DFT results

PBEsol gives ThSi2-type BaGe2 (I41/amd) a calculated band gap of 0.00 eV. In the lab, BaGe2 (orthorhombic, Pnma) shows a band gap of 1.0 eV.
HSE06 gives hexagonal Mg3Sc3Pt2 (No. 189) a calculated band gap of 0.00 eV.
SCAN+rVV10 predicts that trigonal Ba2CaTe3 (No. 164) has a calculated band gap of 1.79 eV.
HSE06 predicts that monoclinic Rb4HCl2Br (No. 10) (-1% uniaxial strain along [100]) has a calculated band gap of 4.47 eV.
HSE03+SOC predicts that WTiMo2Te8 (Pmm2) (at 1 GPa) has a calculated band gap of 0.00 eV.
HSE06 gives trigonal Ir2Si3 (No. 164) (on the lattice of Co2Si3) a calculated band gap of 0.00 eV.
r²SCAN+SOC predicts that monoclinic YScAg4 (No. 12) (+1.5% biaxial strain in the (010) plane, other dimensions held) has a calculated band gap of 0.00 eV.
MS0 predicts that TaVN2 (P-6) has a calculated band gap of 0.00 eV.
HSE06 predicts that stannite Cu2HgSnSe4 (I-42m) (+3% shear strain between [001] and [110]) has a calculated band gap of 0.28 eV. Experimentally, unstrained Cu2HgSnSe4 (stannite, I-42m) has a band gap of 0.17 eV (300 K, direct).
HSE06 predicts that orthorhombic Mg2TiAl (No. 22) has a calculated band gap of 0.00 eV.
HISS predicts that tetragonal Ti2Bi (No. 139) (+3% biaxial strain in the (100) plane) has a calculated band gap of 0.00 eV.
r²SCAN+D3(BJ)-ATM predicts that rhombohedral LuScB2O6 (No. 148) has a calculated band gap of 5.03 eV.
GW (G0W0@HSE06) predicts that trigonal Mg2CdZn3Te6 (No. 156) (+2.4% biaxial strain in the (0001) plane, other dimensions held) has a calculated band gap of 2.37 eV.
HSE06 predicts that tetragonal K2MgSnS4 (No. 121) (on the lattice of K2MgGeS4) has a calculated band gap of 3.80 eV.
DD-r²SCANH gives Cs2Na3H5 (C2/m) a calculated band gap of 5.34 eV.
v2-sregTM gives rhombohedral ordered Hf0.25Zr0.75I2 (No. 160) a calculated band gap of 0.58 eV.
LDA predicts that tetragonal ordered GaP0.2As0.8 (No. 119) (+1.6% biaxial strain in the (001) plane) has a calculated band gap of 0.24 eV. In the lab, unstrained GaP0.2As0.8 (alloy, F-43m) shows a band gap of 1.62 eV (300 K).
PBEsol0 predicts that cubic InN (+2.4% uniaxial strain along [111], other dimensions held) has a calculated band gap of 0.89 eV. As measured, unstrained InN (zincblende, F-43m) has a band gap of 0.61 eV (direct).
PBEsol gives HfO2 (Pca21) (-3% uniaxial strain along [010], other dimensions held) a calculated band gap of 4.38 eV. Experimentally, unstrained HfO2 (phase not stated) has a band gap of 5.8 eV (approximate value).
HSEsol predicts that monoclinic Hf2ZrIr6Pt3 (No. 12) (+0.75% biaxial strain in the (001) plane) has a calculated band gap of 0.00 eV.
r2SCAN predicts that monoclinic Au3Ag2 (No. 12) (at 2 GPa) has a calculated band gap of 0.00 eV.
HSE12s+SOC predicts that SrYAl4 (F-43m) (+1% biaxial strain in the (110) plane, other dimensions held) has a calculated band gap of 0.00 eV.
HSE06 predicts that Sc2AlN3 (P-3m1) has a calculated band gap of 1.41 eV.
DD-r²SCANH predicts that monoclinic Sr5SeS3Te (No. 8) has a calculated band gap of 3.78 eV.
HISS gives monoclinic NbSe2Cl2 (No. 12) a calculated band gap of 2.08 eV.
HSE06 gives orthorhombic W2CoIrNi2Si6 (No. 42) a calculated band gap of 0.00 eV.
M05-2X gives trigonal Mo3Se2Te4 (No. 156) a calculated band gap of 2.47 eV.
HSE12s+SOC gives monoclinic ordered HgTe0.75Se0.25 (No. 6) a calculated band gap of 0.76 eV.
r2SCAN predicts that monoclinic Cu4Ni (No. 12) (on the lattice of Cu4Al) has a calculated band gap of 0.00 eV. In experiments on unstrained Cu0.8Ni0.2 (alloy), the band gap is 0 eV (metallic, no gap).
HSE06 predicts that chalcopyrite CdGeAs2 (+1.5% uniaxial strain along [110]) has a calculated band gap of 0.39 eV. Experiment gives unstrained CdGeAs2 (I-42d) a band gap of 0.53 eV.
HSE06 gives MgZn5S3Se3 (P3m1) a calculated band gap of 2.62 eV.
HSE06 predicts that tetragonal LaSi2NbO8 (No. 119) has a calculated band gap of 3.79 eV.